At the vdW-DF3-opt2 level, a TiIrPt(10-10) slab in P6_3/mmc (11.3-Å-thick slab) shows a DOS near EF (about ±0.2 eV) of 0.624 states/eV per atom.
At the HSE level, rhombohedral LaAlO3 in R-3c shows a calculated largest eigenvalue gap in the neighborhood of the Fermi level of 5.309 eV and a calculated HOMO-LUMO gap of 5.309 eV. As measured, it has a band gap of 5.6 eV (perovskite).
At the GGA-PBEsol level, a (110)-oriented film of Y2CuGa (t ≈ 7 Å, outermost Ga atoms replaced with Au) shows a DOS near EF (about ±0.2 eV) of 0.828 states/eV per atom.
At the HSE12s level, Si substituting for Al (5-fold site) in La2Ag2Al3 in C2/m (1 in 12) shows a DOS near EF (about ±0.4 eV) of 0.501 states/eV per atom.
At the HSE level, a neutral Bi vacancy (VBi) (site 2 of 2) in Sc4AsSbBi2 in P2/m (32-atom supercell, referenced to the pure elements) (remark: doubtful: it includes the strain energy of another functional's geometry) shows an energy of formation of 2.7 eV.
At the MS0 level, a neutral Pd vacancy (VPd) in Ca2Pd3Si in R-3m (simulation box of 24 atoms) shows a DOS near EF (about ±0.4 eV) of 0.345 states/eV per atom.
According to r2SCAN+rVV10, the (11-20) surface of KBrF6 in R-3m (3.8 Å film) has an electron affinity (EA) of 4.5 eV.
According to LDA, the (010) surface of MnFeGe in Pmmn (3.8 Å film) (remark: doubtful: it includes the strain energy of another functional's geometry) has a specific surface energy of 2.3 J m⁻².
According to r2SCAN-L, a fluorite cerium dioxide(111) slab (6.2-Å-thick slab) has an ionization potential of 6.2 eV. Experimentally, CeO2 (Fm-3m) has an ionisation energy of 7.55 eV (film, (111) face, photoelectron spectroscopy).
According to HSE, In8AlGaP6Sb4 in C2 has a mass per unit volume of 5.005 g/cc, an average nearest-neighbour interatomic distance of 2.600 Å, a lattice parameter a of 6.071 Å, a b of 30.39 Å, a c of 6.071 Å and a β (conventional cell) of 90.30 °.
At the vdW-DF3-opt1 level, YGe3 in Cmcm shows a DOS near EF (about ±0.2 eV) of 0.312 states/eV per atom.
According to r²SCAN, a neutral Hf vacancy (VHf) (next to 6 N) in Hf3AlCN in P-3m1 (48-atom supercell, referenced to the pure elements) has an energy of formation of 2.3 eV.
At the r²SCAN level, Cl substituting for Se (site 3 of 3) in Pb4SnS2Se3 in R3m (1 in 12) shows a lattice parameter a of 4.301 Å, a c of 52.77 Å, an average distance from the dopant site to its 6 nearest neighbors of 3.152 Å and a volume change per atom of 1.058 %.
At the GGA-PBEsol level, neutral antisite Ni on the Ge sublattice (NiGe) (site 2 of 3) in Ca2Ni3GaGe4 in P-4m2 (30-atom supercell, referenced to the pure elements) shows an energy of formation of 0.9 eV.
At the MS0 level, U4Ir4GaSn in P4/m shows a DOS near EF (about ±0.4 eV) of 2.056 states/eV per atom, a spin polarisation near the Fermi level of 27.12 % and a largest local magnetic moment (spin contribution) of 0.503 μB.
At the r²SCAN level, InGa3Al2N6 in R3 shows a cell volume per atom of 12 Å³/atom.